PBEsol gives rhombohedral CsAuF<sub>6</sub> (cesium hexafluoroaurate(V)) (space group R-3) a volume of 18.1 Å³ per atom.
r2SCAN gives tetragonal Sr<sub>2</sub>Cu<sub>3</sub>GaSn<sub>4</sub> (space group P-4m2) a volume of 22.7 Å³ per atom.
PET-OMat-S (machine-learned potential) gives orthorhombic ordered LaPtSi<sub>0.5</sub>Ge<sub>1.5</sub> (space group Amm2) a volume of 21.1 Å³ per atom.
r2SCAN gives monoclinic Zr<sub>2</sub>Ta<sub>2</sub>NbCo (space group C2/m) a volume of 18.6 Å³ per atom.
r2SCAN gives orthorhombic ordered Sn<sub>0.4</sub>Ge<sub>0.6</sub>Te (space group Immm) a volume of 28.9 Å³ per atom.
rev-vdW-DF2 gives monoclinic AlTaSe<sub>4</sub> (space group P2/m) a volume of 23.3 Å³ per atom.
r2SCAN gives rhombohedral Ti<sub>5</sub>CN<sub>4</sub> (space group R-3m) a volume of 9.7 Å³ per atom.
r2SCAN gives tetragonal PdRuSi<sub>2</sub> (space group P4mm) a volume of 13.6 Å³ per atom.
rev-vdW-DF2 predicts that 1T-niobium(IV) sulfide has a volume of 19.2 Å³ per atom.
PBEsol+D3(BJ) predicts that anticotunnite dilithium sulfide has a volume of 13.4 Å³ per atom. When Li2S (Fm-3m) is measured, the volume is 15.62 Å³/atom (diffraction).
PBEsol gives hexagonal CrAs<sub>2</sub> (chromium diarsenide) (space group P-6m2) a volume of 16.7 Å³ per atom.
r2SCAN+SOC predicts that RePd5 (space group Cmmm) (-2.4% biaxial strain in the (001) plane) has a volume of 14.5 Å³ per atom.
r2SCAN predicts that trigonal Be<sub>3</sub>Zn<sub>3</sub>S<sub>4</sub>Te<sub>2</sub> (space group P3m1) (-0.75% biaxial strain in the (0001) plane) has a volume of 19.5 Å³ per atom.
PBEsol gives orthorhombic HfTi<sub>2</sub>Cu<sub>4</sub>Si<sub>4</sub> (space group Imm2) a volume of 13.7 Å³ per atom.
r2SCAN gives orthorhombic YRuIr (space group Imma) a volume of 17.8 Å³ per atom.
rev-vdW-DF2 gives As4Te5 (space group P21/m) (at 1 GPa) a volume of 30.5 Å³ per atom.